Calculated properties

DFT-PBEsol predicts that CsGdHgSe3 (space group Cmcm, orthorhombic) has a theoretical smallest valence-to-conduction band separation at the same k-point of 1.40 eV. In experiments on it, the band gap is 2.53 eV (orthorhombic, single crystal, (001) face).
B3LYP predicts that Zn2PN3 (space group Cmc21) has a theoretical smallest valence-to-conduction band separation at the same k-point of 5.20 eV.
HSEsol predicts that potassium tetracyanocadmate (space group Fd-3m, cubic) has a theoretical smallest valence-to-conduction band separation at the same k-point of 7.76 eV.
G₀W₀@HSE06 predicts that rock-salt cesium fluoride (structure relaxed at the r²SCAN level) has a theoretical smallest valence-to-conduction band separation at the same k-point of 9.95 eV.
PBE+U predicts that CdCl2-type CoCl2 (space group R-3m) has a theoretical smallest valence-to-conduction band separation at the same k-point of 3.21 eV. When it is measured, the optical gap is 3.35 eV (single crystal, charge-transfer absorption edge).
DFT (LDA) gives erbium chloride (space group C2/m, monoclinic) (remark: 4f levels left out) a theoretical smallest valence-to-conduction band separation at the same k-point of 4.53 eV.
HSEsol gives α-sodium antimony disulfide a theoretical smallest valence-to-conduction band separation at the same k-point of 1.43 eV. When NaSbS2 (alloy, Fm-3m) is measured, the smallest direct gap is 2.0 eV (film, optical absorption).
vdW-DF3-opt2 predicts that Tl2Hg3Se4 (space group C2/c) has a theoretical smallest valence-to-conduction band separation at the same k-point of 0.89 eV. Experimentally, it has an optical gap of 1.57 eV (at an unstated temperature).
r2SCANh predicts that Ca10Ge16B6O51 (space group Pba2, orthorhombic) (structure relaxed at the r²SCAN level) has a theoretical smallest valence-to-conduction band separation at the same k-point of 4.77 eV.
r2SCAN0 predicts that tetragonal γ-lithium aluminate has a theoretical smallest valence-to-conduction band separation at the same k-point of 7.83 eV.
hybrid DFT (HSE06) gives Ba2SmInSe5 (space group Cmc21, orthorhombic) (remark: 4f levels left out) a theoretical smallest valence-to-conduction band separation at the same k-point of 2.04 eV.
DFT-PBEsol predicts that CsLu7S11 (space group Cmce) has a theoretical smallest valence-to-conduction band separation at the same k-point of 1.73 eV.
revTPSS gives tungsten oxytetrachloride (space group I4, tetragonal) (remark: it relaxed far from the starting structure) a theoretical smallest valence-to-conduction band separation at the same k-point of 2.11 eV.
an optimally tuned hybrid with spin-orbit coupling gives hexagonal InGaO3 (space group P63/mmc) (on the r2SCAN structure) a theoretical smallest valence-to-conduction band separation at the same k-point of 4.21 eV. Experiment gives InGaO3 (β-Ga2O3 type, C2/m) a band gap of 3.3 eV (approximate).
DD-r2SCANH with spin-orbit coupling predicts that thio-LISICON Li4GeS4 (structure relaxed at the r²SCAN level) has a theoretical smallest valence-to-conduction band separation at the same k-point of 4.59 eV. Measurements on Li4GeS4 (Pnma) find a band gap of 4.13 eV (orthorhombic).
PBE0 gives Pb2MnO4 (space group P-421c) (on the r2SCAN+U structure) a theoretical smallest valence-to-conduction band separation at the same k-point of 3.41 eV.